r²SCAN run on LiCa₄Ga₆Al₆ (Im3̄m) finished: average volume per atom = 19.9 A^3/atom
r²SCAN run on Mn₂NiGa₂B₂ (P2/m) finished: E_form = -0.26 eV per atom
r²SCAN run on Pd6Zn5 (I4/mmm) finished: K_0 = 162 GPa
a learned potential, harmonic, on a structure that the potential relaxed and DFT didn't run on calcium pyroniobate (Ca₂Nb₂O₇) (Cc) finished: wavenumber of the lowest-lying q = 0 optical phonon computed with an ML potential (negative for an unstable mode) = 70 cm-1, maximum phonon frequency at Γ from a machine-learned interatomic potential (no NAC) = 936 cm-1, lowest phonon frequency at cell-doubling wavevectors from a machine-learning potential (negative if imaginary) = -23 cm-1, MLIP minimum phonon frequency ω_min (negative if imaginary, otherwise 0) = -23 cm-1, upper limit of the phonon spectrum predicted by an ML potential = 950 cm-1
PBEsol with the coupling to phonons run on Fr2Rb2Se (R-3m) finished: electronic specific heat coefficient γ = 7.95 mJ/(mol K²)
r²SCAN run on NbB₁₂ (Fm3̄m) finished: density ρ = 3.74 g cm⁻³, atomisation energy per atom = 6.24 eV per atom, DOS at E_F = 0.13 per eV per atom
Boltzmann equation in r2SCAN run on Li2CuVSe4 (P-42m), temperature: 300 finished: directionally averaged lattice thermal conductivity κ_L at 300 K from the r2SCAN phonon BTE = 3.63 W m⁻¹ K⁻¹, r2SCAN phonon thermal conductivity κ_ph in the direction of poorest heat conduction at 300 K = 1.98 W m⁻¹ K⁻¹, κ_L,max/κ_L,min (r2SCAN, 300 K) = 3.5, mean phonon Γ/ω (r2SCAN, 300 K) = 2.5 %, proportion of κ_L due to wave-like phonon tunnelling at 300 K (Boltzmann equation, r2SCAN) = 2.34 %
r2SCAN+U run on bismuth titanate (Bi₄Ti₃O₁₂) (R3̄) finished: average volume per atom = 12.1 A^3/atom; vs experiment: Bi4Ti3O12 (Fmmm): volume 12.97 Å³/atom (diffraction)
HSE run on α-potassium nitrate (Pnma) finished: calculated direct gap E_g^dir = 5.00 eV
r²SCAN run on Y4C3 (I-43d) finished: average volume per atom = 17.5 A^3/atom
r2SCAN+rVV10 run on Li₂CaSn₂Te₄ (R3̄m) finished: average volume per atom = 29.3 A^3/atom
r²SCAN run on SrAc₂H₄S₂ (I4/mmm) finished: electron DOS mass = 1.63 m_e, valence-band DOS effective mass = 0.76 m_e, minimum CB to CB+1 separation ΔE_min around the CBM = 2.13 eV, m*_e along the lightest axis = 0.69 m_e, effective electron mass m_n* in the direction of largest mass = 9.70 m_e, energy separation between the CBM and the opposite-spin conduction band edge = 0.00 eV